PbAc2At2 [R-3m]
functional: r2SCAN+rVV10
electron density-of-states effective mass: 1.9 m0
Nc at room temperature: 6.4e+19 cm^-3
energy separation to the next conduction band: 1.48 eV
hole effective mass mh*: 1.4 m0
hole density-of-states effective mass: 3.4 m0
300 K effective density of valence-band states NV: 1.6e+20 cm^-3

CuIr3Rh2 [C2/c]
functional: DFT (r2SCAN)
density of states at the Fermi level with spin-orbit coupling: 1.12 per eV per atom
E_coh (SOC): 5.57 eV/atom

Bi2Pd2Ca [P21/m]
functional: DFT (r2SCAN)
⟨q_Bader⟩(Ca): 1.44 e
⟨q_Bader⟩(Pd): -0.72 e
⟨q_Bader⟩(Bi): 0.00 e

Ga2NaKH8 [R-3m]
functional: hybrid DFT (HSE06)
calculated direct band gap: 6.06 eV
calculated electronic band gap Eg with SOC included: 5.57 eV

In3PtBa [P4/nmm]
functional: DFT (r2SCAN)
shortest Pt–In bond length: 2.66 angstrom
In–In nearest-neighbor distance: 3.02 angstrom
shortest Ba–In bond length: 3.63 angstrom

Al5Rh [Pmma]
functional: DFT (r2SCAN)
(ρλ)_max (worst transport axis): 23.4 ×10⁻¹⁶ Ω m²

C16H8BrClF3NO [P-1]
functional: r2SCAN+rVV10
energy spacing of the two uppermost valence bands: 0.16 eV

LiKP2O6 [C2/c]
functional: DFT (r2SCAN)
volume: 14.0 Å3/atom
experimental value: volume 14.09 Å³/atom (diffraction)